First-principles data

Task: estimate the DFT-r2SCAN result for tetragonal RaGd2PdO5 (P4/mbm).
Answer: volume 14.6 Å³/atom

Q: What does r²SCAN+rVV10 give for GdYI6 (C2)?
A: The volume is 43.0 Å³/atom.

Task: estimate the DFT-r2SCAN result for tetragonal MgRu4Si3 (P4/mmm).
Answer: volume 12.7 Å³/atom

Q: What does DFT-r2SCAN give for epsilon-Cu15Si4?
A: The volume is 11.7 Å³/atom.
Experiment gives it a volume of 11.99 Å³/atom (diffraction).